compound	space group	case	theory	remark	result	experiment
TiN (titanium mononitride)	-	-	optB88-vdW	-	density of states within about 0.2 eV of the Fermi level 0.432 states/eV per atom; mean Fermi velocity 6.892 10⁵ m/s	-
Li2MnO2	Immm	-	BLYP	not the ground state	density of states within about 0.2 eV of the Fermi level 0.248 states/eV per atom; spin polarisation near the Fermi level -100 %; largest spin moment on one atom 2.803 μB	-
Al1 In1 Sb2	P-4m2	-	DFT (PBE)	doubtful: it includes the strain energy of another functional's geometry	energy relative to the F-43m structure -5.91 meV/atom	-
In2AlAs3	P3m1	-	PBE+D3(BJ)	-	shear modulus (Hill average) 29.57 GPa; Young's modulus (Hill average) 75.97 GPa; elastic constant C11 103.7 GPa; elastic constant C12 38.82 GPa; elastic constant C13 32.64 GPa; elastic constant C33 113.5 GPa	-
S3 Se1 W2	P3m1	-	GFN1-xTB (tight binding)	-	volume 17.4 Å³/atom	-
Bi2OSeCl2	P-4m2	-	DFT (PBE)	-	hole mass (harmonic mean over directions) 0.643 m_e	-
GeS2	I-42d	-	DFT (PBE)	-	lattice constant a 5.796 Å; lattice constant c 9.089 Å; density 2.975 g/cm³; mean distance to the nearest neighbour 2.251 Å	a = 5.48, c = 9.14 Å (II); GeS2 (phase not stated): density 3.01 g/cm³
Mn1 Ni6 Pd1	P4/mmm	-	DFT (PBE)	-	volume 11.8 Å³/atom	-
Ba1 Hf2 O6 Pb1	P4/mmm	-2.4% equibiaxial strain in (001), other strain components zero	DFT (PBE)	-	mean electron mass 0.64 m_e	-
Mo1 O5 W1	C2/m	C2/m-ordered, unlike-pair fraction 86%	DFT (PBEsol)	-	density of states within about 0.4 eV of the Fermi level 0.357 states/eV per atom; spin polarisation near the Fermi level 6.97 %; largest spin moment on one atom 0.642 μB; energy relative to the Amm2 order 8.635 meV/atom	-
Al1 As3 In4 Sb2	Cm	-	DFT (PBE)	-	energy of formation -0.22 eV/atom	-
MoSeTe	P63mc	+1% biaxial strain in the (0001) plane	B3PW91	-	calculated smallest direct gap 2.153 eV	-
Al1 As1 Ga1 In2 Sb3	Cm	-	r2SCAN meta-GGA	-	hole mass (harmonic mean over directions) 0.079 m_e	-
B2 Co1 W2	Immm	under 4 GPa pressure	DFT (PBEsol)	-	volume 10.0 Å³/atom	B2 Co1 W2 (Immm) at ambient pressure: volume 10.26 Å³/atom (diffraction)
thortveitite-type zinc diphosphate	-	-	CHGNet 0.3.0 (machine-learned potential)	-	volume 11.2 Å³/atom	Zn2P2O7 (C2/c): volume 10.96 Å³/atom (diffraction)
Al1 Ga5 P6	Cm	ε_[010] = -1%, uniaxial	DFT (PBE)	doubtful	mean electron mass 0.34 m_e	-
monoclinic RhBi$_2$	-	-	DFT (PBE)	-	density of states within about 0.4 eV of the Fermi level 0.353 states/eV per atom	-
CsCl-type lead(II) selenide	-	-	rVV10	doubtful	density of states within about 0.2 eV of the Fermi level 0.404 states/eV per atom	-
Ba2Au3Sb3O8	R32	at 7.5 GPa	DFT (PBE)	-	density of states within about 0.4 eV of the Fermi level 0.354 states/eV per atom	-
Ge1 S2 Sn1	-	freestanding sheet, same cell size and shape as SnGeSe$_2$	RPBE	doubtful	ionization energy 5.30 eV	-
Ge1 Pt1 W1	I4mm	same cell size and shape as WGeSi	PW91	-	density of states within about 0.2 eV of the Fermi level 0.806 states/eV per atom; mean Fermi velocity 4.367 10⁵ m/s	-
Ag1 K5 S3	P-62m	same cell size and shape as K$_5$AgSe$_3$	r2SCAN+rVV10	-	mean electron mass 0.33 m_e	-
Ga1 In1 Sb2	P3m1	-	PW91	doubtful: it includes the strain energy of another functional's geometry	energy of formation -0.10 eV/atom	-
ZnSe (zinc(II) selenide)	-	-	r2SCAN meta-GGA	-	calculated smallest direct gap 1.902 eV	band gap 2.8 eV (bulk)